Heusler Co2GaV was studied in rVV10, where its net moment equals 0.50 μB/atom. As measured, Co2GaV (Fm-3m) has a saturation moment per atom of 0.4825 μB (L2_1 cubic full Heusler, 0 K, vibrating sample magnetometry). Within GGA-PBEsol, C6Cr23 (Fm-3m) is found to have a volume of 9.8 Å³/atom. In experiments on it, the volume is 10.41 Å³/atom (diffraction). Within vdW-DF2, fluorite-type strontium chloride is found to have a bulk modulus of 35 GPa. Experiment gives it a bulk modulus of 33.5 GPa (fluorite, single crystal, 300 K, adiabatic, Hill average from single-crystal elastic constants, ultrasonic pulse). α-alumina (R-3c) was studied in BEEF-vdW, where its computed least direct gap equals 6.04 eV. In the lab, it shows a band gap of 8.8 eV (α, 300 K). Within r2SCAN+rVV10, Pb5Ge3O11 (lead germanate) (P3) is found to have a lattice constant a of 10.174 Å and a lattice constant c of 10.630 Å. As measured, it has a = 10.19, c = 10.624 Å (ferroelectric, trigonal P3). Within r2SCAN+D3, K2Ca(CO3)2 (R-3m) is found to have a bulk modulus of 56 GPa. In the lab, it shows a bulk modulus of 48.8 GPa (single crystal, 298 K, single-crystal synchrotron XRD in helium to 6 GPa). Within revPBE+D3, cyanospinel potassium tetracyanomercurate is found to have an energy of formation of 0.05 eV/atom. Experiment gives it a formation enthalpy of -32.2 kJ/mol. Within revTPSS, KOH (potassium hydroxide) (P2_1/c) is found to have a volume of 14.0 Å³/atom. In experiments on it, the volume is 14.04 Å³/atom (diffraction). LaVO4 (lanthanum vanadate) (P2_1/c) was studied in HSE06 hybrid DFT, where its computed band gap equals 5.27 eV. Experimentally, it has an optical gap of 3.4 eV (roughly, from a Tauc plot that assumes an indirect gap, at room temperature, by diffuse reflectance, on a polycrystal). HfAg (P4/nmm) was studied in vdW-DF3-opt2, where its energy of formation equals -0.14 eV/atom. Within revTPSS, PtZr (Cmcm) is found to have an energy of formation of -1.04 eV/atom. Experiment gives it a formation enthalpy of -190 kJ/mol, or -0.99 eV/atom. Within r2SCAN+D4, tetragonal sodium thioantimonate (P-42_1c) (remark: the highest of several in any direction) is found to have a LO phonon at Γ of 404 cm⁻¹. Within revTPSS, C15 NbCr2 (Fd-3m) is found to have a bulk modulus of 249 GPa. Measurements on it find a bulk modulus of 229.4 GPa (experiment quoted from Chu et al. 1995). Al2Fe3Si4 (Cmcm) was studied in vdW-DF-cx, where its spin moment of Fe equals 0.00 μB. Within GGA-PBEsol, B2 HfRu (Pm-3m) is found to have a lattice constant a of 3.209 Å. When HfRu (Pm-3m) is measured, a = 3.233 Å (diffraction). farringtonite magnesium phosphate (P2_1/c) was studied in rev-vdW-DF2, where its lattice constant a equals 5.110 Å, its lattice constant b equals 8.265 Å, its lattice constant c equals 8.887 Å and its cell angle β equals 121.05 degrees. As measured, it has a = 7.604, b = 8.239, c = 5.079 Å (farringtonite, Mg3(PO4)2-I, 298 K, P21/n setting, powder XRD, on the paper's own axes). Within LAK, As2Mn2Sr (P-3m1) (remark: in its own antiferromagnetic order) is found to have a net moment of 0.00 μB/atom. Within r2SCAN+D4, KVO3 (potassium metavanadate) (Pbcm) is found to have a lattice constant a of 5.158 Å, a lattice constant b of 10.615 Å and a lattice constant c of 5.634 Å. As measured, it has a = 5.176, b = 10.794, c = 5.68 Å (diffraction, on the paper's own axes). Within optB86b-vdW, Mo3Ni2O8 (P6_3mc) is found to have a net moment of 0.31 μB/atom. Within HSEsol, CaI2 (calcium iodide) (P-3m1) is found to have a computed band gap of 4.63 eV. Measurements on CaI2 (P-3m1) find a band gap of 6.0 eV. Within r2SCAN meta-GGA, Ba2NiWO6 (barium nickel tungstate) (Fm-3m) is found to have a volume of 13.1 Å³/atom. Measurements on it find a volume of 13.12 Å³/atom (diffraction). Within r2SCAN meta-GGA, Pd3P2S8 (palladium thiophosphate) (P-3m1) is found to have a cohesive energy of 3.68 eV per atom. Within r2SCAN+D4, delta-titanium hydride is found to have a volume of 7.0 Å³/atom. In the lab, it shows a volume of 7.25 Å³/atom (diffraction). TlCl (Pm-3m) was studied in BEEF-vdW (remark: without LO-TO splitting), where its top optical phonon equals 23 cm-1. Measurements on it find a zone-centre TO phonon of 63 cm⁻¹ (infrared reflectivity oscillator fit). Pb2NbO2(SeO3)2Cl (P21) (on the r2SCAN structure) was studied in HSE06 hybrid DFT, where its computed band gap equals 3.59 eV. Experimentally, Pb2NbO2(SeO3)2Cl (monoclinic) has a band gap of 3.67 eV. Sc5Sn3 (P6_3/mcm) was studied in vdW-DF2, where its energy of formation equals -0.51 eV/atom. Ni2B (dinickel boride) (I4/mcm) (using the r²SCAN-relaxed structure) was studied in RPA, where its energy of formation equals -0.22 eV/atom. In the lab, it shows a formation enthalpy of -63.8 kJ/mol (tetragonal, 298 K). Within SCAN, rhombohedral bismuth selenide is found to have a volume of 29.7 Å³/atom. In experiments on Bi2Se3 (R-3m), the volume is 28.38 Å³/atom (diffraction). Within r2SCANh, Ba3Dy2P4S16 (Pbcn) is found to have a lattice constant a of 19.267 Å, a lattice constant b of 10.342 Å and a lattice constant c of 12.691 Å. When Ba3Dy2P4S16 (Pbcn) is measured, a = 19.112, b = 10.265, c = 12.602 Å (293 K, diffraction, on the paper's own axes). antifluorite Na2S (Fm-3m) was studied in r2SCAN+rVV10, where its computed least direct gap equals 3.06 eV. Within r2SCAN meta-GGA, MnB4 (manganese tetraboride) (P2_1/c) is found to have an isotropic Young's modulus of 599 GPa, an isotropic Poisson's ratio of 0.141, an elastic constant C11 of 554 GPa, an elastic constant C12 of 82.3 GPa, an elastic constant C13 of 105 GPa and an elastic constant C33 of 533 GPa. RTP (rubidium titanyl phosphate) was studied in RPBE, where its elastic constant C33 equals 120 GPa, its elastic constant C44 equals 44.3 GPa and its elastic constant C66 equals 39.6 GPa.